## CeIrSi (P213)
GGA-PBE results
highest magnetic moment on any atom: 0.67 μ_B
J$_{s}$: 0.13 T
absolute spin polarisation at the Fermi level: 84 %
energy advantage of parallel spin alignment over the best alternative arrangement: 11 meV per magnetic atom

## GdGaTeO$_{6}$ (P-31c)
GGA-PBE results
theoretical band gap: 3.09 eV

## cesium hexafluorobismuthate (CsBiF$_{6}$) (R-3)
PBE0 results
volume: 20.5 Å³/atom
experiment: volume = 18.78 Å³/atom (diffraction)

## SrLu2HfO6 (R3)
HSE06 hybrid DFT results
theoretical band gap: 6.11 eV

## NaCuSe (P4/nmm)
r2SCAN meta-GGA results
r2SCAN electronic dielectric constant: 7.17

## Fe$_{5}$Al$_{8}$ (I4/mmm)
r2SCAN meta-GGA results
magnetic moment per atom: 0.71 μ_B/atom

## ScFeCo$_{2}$ (Fm-3m)
r2SCAN meta-GGA results
volume: 13.3 Å³/atom

## LaAuGe (P6$_{3}$mc)
r2SCAN meta-GGA results
volume: 24.0 Å³/atom
experiment: volume = 23.45 Å³/atom (diffraction)